Calculated properties

zinc-blende magnesium telluride, -0.5% biaxial strain in the (110) plane | HSE06@PBE | calculated band gap 3.24 eV [experimental value: unstrained MgTe (F-43m): band gap = 3.6 eV]
C16H10ZnN4S4 [C2] | DFT-LDA | mean electron effective mass 2.69 electron masses